Simulation summary

Q: What does GGA-PBEsol give for KAgBr<sub>2</sub> (P-3m1, No. 164)?
A: The atomic volume is 28.0 Å³ per atom.

Q: What does r²SCAN+D3(BJ) give for BiSbS<sub>3</sub> (Cm, No. 8)?
A: The atomic volume is 25.6 Å³ per atom.

Q: What does PBE+D4 give for Hg2PBr (R3m)?
A: The atomic volume is 30.1 Å³ per atom.

Q: What does GGA-PBEsol give for VWSi<sub>4</sub> (Cmmm, No. 65)?
A: The atomic volume is 13.1 Å³ per atom.

Q: What does PET-OMat-S (machine-learned potential) give for CuPt-ordered In<sub>2</sub>PAs?
A: The atomic volume is 28.0 Å³ per atom.

Task: estimate the GGA-PBEsol result for rock-salt scandium monobismuthide.
Answer: atomic volume 26.2 Å³ per atom

Task: estimate the rev-vdW-DF2 result for CdZnP<sub>2</sub>S<sub>6</sub> (C2, No. 5).
Answer: atomic volume 21.1 Å³ per atom

Experiment gives AgInTe2 (I-42d) a volume of 33.02 Å³/atom (diffraction).
Task: estimate the SevenNet-l3i5+D3(BJ) (machine-learned potential) result for silver indium ditelluride (I-42d, No. 122).
Answer: atomic volume 33.4 Å³ per atom

Experimentally, Ni (Fm-3m) has a volume of 10.94 Å³/atom (293 K, diffraction).
Q: What does ADP (force field) give for hcp nickel (P6<sub>3</sub>/mmc, No. 194)?
A: The atomic volume is 10.9 Å³ per atom.

Task: estimate the PET-OMAD-S (machine-learned potential) result for CuBi (P6<sub>3</sub>/mmc, No. 194).
Answer: atomic volume 20.7 Å³ per atom

Q: What does GGA-PBEsol give for Ga<sub>3</sub>Sc<sub>2</sub>AlP<sub>3</sub>N<sub>3</sub> (Cm, No. 8)?
A: The atomic volume is 15.9 Å³ per atom.

Task: estimate the EAM (force field) result for A15 Mo<sub>3</sub>Al.
Answer: atomic volume 16.5 Å³ per atom